DFT results

Calculations on tetragonal TaBiBa₂O₆ (P4/mmm, tetragonal) with PBE yield an atomic volume of 16.3 Å³/atom.

Calculations on tetragonal PtCu (P4/mmm, tetragonal) (at 6 GPa) with vdW-DF2 yield an atomic volume of 14.8 Å³/atom.

With PBEsol, we obtain for rhombohedral Sc₃YO₆ (R3, rhombohedral) (+1.6% uniaxial strain along [0001]) an atomic volume of 12.7 Å³/atom.

Calculations on 1T-PdSe2 (P-3m1) with LDA yield an atomic volume of 18.7 Å³/atom. When PdSe2 (Pbca) is measured, the volume is 21.20 Å³/atom (diffraction).

Calculations on cubic Sc2O3 (Ia-3) with PBE yield an atomic volume of 12.2 Å³/atom. As measured, it has a volume of 11.92 Å³/atom (diffraction).

With PBEsol, we obtain for orthorhombic MgSiO₃ (Imm2, orthorhombic) an atomic volume of 8.7 Å³/atom. Measurements on MgSiO3 (Pbca) find a volume of 10.42 Å³/atom (diffraction).

Calculations on CdSnO2 (P4/nmm) with rev-vdW-DF2 yield an atomic volume of 16.4 Å³/atom.

With PBE, we obtain for trigonal W₂Zr₃HfN₆ (P3̄m1, trigonal) an atomic volume of 11.6 Å³/atom.

With LDA, we obtain for LaNi2Sn2 (I4/mmm) (at 4 GPa) an atomic volume of 19.1 Å³/atom.

Calculations on tetragonal CdSnS₂ (P4/mmm, tetragonal) with r2SCAN+rVV10 yield an atomic volume of 21.9 Å³/atom.

With PBEsol, we obtain for tetragonal NbZr₂Ba₃O₉ (P4/mmm, tetragonal) an atomic volume of 14.3 Å³/atom.

Calculations on B4 MgS with PET-OMAD-S (machine-learned potential) yield an atomic volume of 22.5 Å³/atom. Measurements on MgS (Fm-3m) find a volume of 17.61 Å³/atom (diffraction).

With PBEsol, we obtain for Al2TiO5 (Cmc21) (+3% uniaxial strain along [010]) an atomic volume of 10.4 Å³/atom.

With PET-MAD-S 1.6 (machine-learned potential), we obtain for tetragonal Pb₃STe₂ (I4/mmm, tetragonal) an atomic volume of 32.4 Å³/atom.

Calculations on rhombohedral Sn₂Si₃Ge₅ (R3m, rhombohedral) with PET-OMAD-S (machine-learned potential) yield an atomic volume of 24.0 Å³/atom.

Calculations on hexagonal GaTe (P6₃/mmc, hexagonal) with LDA yield an atomic volume of 29.3 Å³/atom. Experiment gives GaTe (C2/m) a volume of 29.94 Å³/atom (diffraction).

With PET-MAD-S 1.6 (machine-learned potential), we obtain for ZrSi (P63/mmc) an atomic volume of 24.8 Å³/atom. Experiment gives ZrSi (Cmcm) a volume of 17.49 Å³/atom (diffraction).

Calculations on orthorhombic TiZr₂HfN₄ (Pmm2, orthorhombic) (-2% biaxial strain in the (001) plane) with PBEsol yield an atomic volume of 10.8 Å³/atom.

With PBE, we obtain for trigonal In₂Co₃ (P3̄m1, trigonal) (remark: not the ground state) an atomic volume of 16.1 Å³/atom.

Calculations on NaCl-type YSe (at 1 GPa) with PBE yield an atomic volume of 23.7 Å³/atom. Experimentally, YSe (Fm-3m) at ambient pressure has a volume of 23.76 Å³/atom (diffraction).

With MACE-MPA-0 (machine-learned potential), we obtain for orthorhombic NiCoSi₂ (Pmc2₁, orthorhombic) (at 6 GPa) an atomic volume of 11.5 Å³/atom.

Calculations on Ag2CuSn (P21/m) (-1.2% biaxial strain in the (001) plane) with PET-OMat-S (machine-learned potential) yield an atomic volume of 17.8 Å³/atom.

With PBEsol, we obtain for monoclinic V₆CN₅ (P2/m, monoclinic) an atomic volume of 8.5 Å³/atom.

Calculations on HfZr3O8 (P-4m2) with CHGNet 0.3.0 (machine-learned potential) yield an atomic volume of 14.7 Å³/atom.